Within PBEsol, Ta<sub>3</sub>RuN<sub>4</sub> in P-3m1 is found to have a calculated energy gap of 0.00 eV. ordered IrSn<sub>0.5</sub>Ge<sub>0.5</sub>Te<sub>4</sub> in P-1 was studied in LDA, where its density of states within about 0.4 eV of the Fermi energy equals 0.439 states/eV per atom. NiSbTe in P3m1 was studied in r2SCAN+rVV10, where its lowest zone-center optical phonon frequency (negative if imaginary) equals 99.77 cm^-1. Mn<sub>3</sub>Pb in P6<sub>3</sub>/mmc was studied in HISS, where its magnetic moment equals 3.45 μB per atom. Within PET-OMat-S (machine-learned potential), TiRu2IrAl2 in Cmmm is found to have an atomic volume of 14.0 Å3/atom. Within PET-OMAD-S (machine-learned potential), CaPt<sub>3</sub>Ga<sub>4</sub> in P4/mmm is found to have a compression modulus of 107 GPa. Within HSE06, YHfCu<sub>4</sub>Al<sub>2</sub> in P-6m2 is found to have a calculated energy gap of 0.00 eV. α-B in R-3m (+1.5% uniaxial strain along [11-20], other dimensions held) was studied in PBEsol, where its strain energy per atom equals 2.174 meV/atom and its σ (uniaxial, tension positive) equals 6.523 GPa. Within HSE06+D3(BJ), 1T-ZrTe<sub>2</sub> in P-3m1 (+3% uniaxial strain along [11-20]) (remark: without LO-TO splitting) is found to have a highest-frequency Γ mode without LO–TO splitting of 237 cm^-1. Cs<sub>2</sub>PbBrI<sub>3</sub> in Immm (-0.8% biaxial strain in the (001) plane) was studied in PBEsol, where its strain energy per atom equals 0.715 meV/atom and its mean biaxial stress (tension positive) equals -0.297 GPa. Within r²SCAN, ScTiB4 in Immm is found to have an atomic volume of 9.2 Å3/atom. Within PBEsol, ZrTiZn in I4mm (remark: without LO-TO splitting) is found to have a highest-frequency Γ mode without LO–TO splitting of 244 cm^-1. Ca2Ag6AlGa3 in P-6m2 was studied in HSE06, where its density of states within about 0.4 eV of the Fermi energy equals 0.324 states/eV per atom. Within MACE-MPA-0 (machine-learned potential), YSc<sub>2</sub>AlO<sub>6</sub> in R3 is found to have an E<sub>f</sub> of -3.42 eV per atom. Within HSE06, Ca<sub>2</sub>FeO<sub>3</sub> in P-3m1 is found to have an atomic volume of 12.4 Å3/atom. LaMo<sub>2</sub>Ga<sub>2</sub>C in P4/mmm was studied in PBEsol, where its atomic volume equals 16.9 Å3/atom. ordered BeGe<sub>0.5</sub>Si<sub>0.5</sub>P<sub>2</sub> in I-4 was studied in LDA (remark: doubtful: it includes the strain energy of another functional's geometry), where its E<sub>f</sub> equals -0.33 eV per atom. VRh<sub>7</sub> in Fm-3m was studied in GFN1-xTB (tight binding), where its compression modulus equals 195 GPa. Within HSE06, CsRbAuSb in P2<sub>1</sub>/m is found to have a calculated E<sub>g</sub>^dir of 1.525 eV. Within HSE06, Sc<sub>2</sub>NiAl in Pmm2 is found to have a calculated energy gap of 0.00 eV. ordered Mg<sub>0.5</sub>Zn<sub>0.5</sub>Se<sub>0.25</sub>Te<sub>0.75</sub> in Cm was studied in B3LYP, where its calculated energy gap equals 2.54 eV. SnHfO3 in R3m was studied in LDA, where its electron effective mass equals 0.39 mₑ. spinel CdIn<sub>2</sub>O<sub>4</sub> was studied in PBEsol, where its atomic volume equals 13.9 Å3/atom. When it is measured, the volume is 13.75 Å³/atom (diffraction). Within LDA, ordered Ga<sub>0.6</sub>Al<sub>0.4</sub>Bi in C2 is found to have an E<sub>f</sub> of 0.01 eV per atom.